compound	symmetry	system	functional	remark	volume [Å^3/atom]	lab value
CoNiCuAl3	P3m1	-0.8% biaxial strain in the (11-20) plane	EAM (force field)	-	13	-
tetragonal Mn₂As	P4/nmm	-	GGA-PBEsol	-	13	volume = 14.86 Å³/atom (diffraction)
TaNi5	F-43m	-	EAM (force field)	-	12	-
rhombohedral Cd₂SeTe	R3m	-	GGA-PBEsol	-	31	-
tetragonal MoTaN	P4/nmm	-	HSE	-	12	volume = 12.34 Å³/atom (diffraction)
rhombohedral AlCuO₂	R3̄m	-	WC	-	9	volume = 10.04 Å³/atom (diffraction)
rhombohedral CdCN₂	R3̄m	ε_[112̄0] = -0.75%, uniaxial	PET-OMat-S (machine-learned potential)	-	14	unstrained CdCN2 (R-3m): volume = 13.10 Å³/atom (diffraction)
trigonal ZnSrLiF₆	P312	(0001) biaxial strain, ε = +0.75%	r²SCAN	-	13	-
cubic NbO₂	Pa3̄	-	r²SCAN	-	11	NbO2 (I41/a): volume = 11.68 Å³/atom (diffraction)
Li2MgSiSe4	I-4	-	HSE	-	24	-
orthorhombic LiNaClBr	Pmm2	-	HSE	-	27	-
trigonal Sn₃Ge₂Si₃	P3m1	P = 2 GPa	GFN1-xTB (tight binding)	-	26	-
triclinic Sn₃As₂SeS₅	P1	(010) biaxial strain, ε = +1%	SOGGA	-	24	-
tetragonal GaCd₃Sr	I4mm	-	MACE-MPA-0 (machine-learned potential)	-	26	-
rhombohedral Ga₃RuMg₂	R3̄m	(0001) biaxial strain, ε = -1%	GGA-PBEsol	-	16	-
CoNi2Ag	R-3m	-	EAM (force field)	-	13	-
orthorhombic PdNi₂Ir₃Sc₆	Cmmm	-	PET-OMat-S (machine-learned potential)	-	17	-
orthorhombic Al₃InP₂Sb₂	Amm2	-	r2SCAN0	-	26	-
beta-GaS	P6₃/mmc	ε_[112̄0] = +3%, uniaxial	rVV10	-	23	unstrained GaS (P63/mmc): volume = 21.57 Å³/atom (diffraction)
trigonal ZnMg₂Pd₉	P3̄m1	-	GGA-PBEsol	-	15	-
BaAl2O4	P6322	-1.5% uniaxial strain along [1-100]	rigid-ion Morse (force field)	-	15	unstrained BaAl2O4 (P6322): volume = 14.82 Å³/atom (diffraction)
Heusler TiFe2Sn	Fm-3m	-	SCAN	-	13	volume = 13.96 Å³/atom (diffraction)
R-Nb₂O₅	-	-	GGA-PBEsol	-	14	volume = 14.64 Å³/atom (diffraction)
rhombohedral SnAg₂Cl₆	R3̄	-	r²SCAN	doubtful: two programs disagree under PBEsol	26	-
tetragonal HgMgS₂	I4̄2d	-	GGA-PBEsol	-	24	-
HfPtCuSi2	I-4m2	-	r²SCAN	-	15	-
TiAu4Al	Cmmm	-	GGA-PBEsol	-	16	-
Zr5MoN6	P-6m2	-	AM05	-	11	-
trigonal GaCsAsH	P3m1	-	WC	-	24	-
GaAl2N3	P-3m1	at 4 GPa	r²SCAN	-	8	-
Ta2AsP	Imm2	-	LAK	-	17	-
orthorhombic Zn₃Pd₃ScMg₅	Imm2	-	HISS	-	17	-